Calculated properties

[optB86b-vdW] SnSSe, free-standing 2D crystal, two layers, turned 180°, S over Se (remark: doubtful): IP = 5.8 eV
[DFT (PBEsol)] Cd2ZnSe3 (No. 156): formation energy = -0.6 eV/atom
[PET-OMAD-S (machine-learned potential)] CuPt-ordered Ga0.5Al0.5As (No. 160): formation energy = -0.4 eV/atom
[PET-OMat-S (machine-learned potential)] 4H-zinc sulfide: cell volume per atom = 20 A^3/atom [experimental value: volume 19.81 Å³/atom (4-layer polytype, diffraction)]
[DFT (PBEsol)] NbSF2 (No. 123): formation energy = -2.1 eV/atom
[r2SCAN meta-GGA] ordered In0.25Al0.75As (No. 38): cell volume per atom = 24 A^3/atom
[r2SCAN meta-GGA] NaLiTaNbO6 (No. 146), 2 + 2 superlattice: formation energy = -2.9 eV/atom
[LAK] AuAgSn2 (No. 51): DOS near EF (about ±0.4 eV) = 0.330 states/eV per atom
[rev-vdW-DF2] ZrTe2 (zirconium ditelluride), free-standing 2D crystal, two layers, parallel, Te over a deeper Te: work function φ = 5.1 eV
[PET-OMat-S (machine-learned potential)] AlInGa2Sb4 (No. 156), 1 + 1 superlattice: formation energy = -0.1 eV/atom
[DFT-LDA] HfZrTaNbS8 (Pm), 2 + 2 superlattice (remark: doubtful: it includes the strain energy of another functional's geometry): formation energy = -1.6 eV/atom
[EAM (force field)] NiAgCu2 (No. 139): bulk modulus = 113 GPa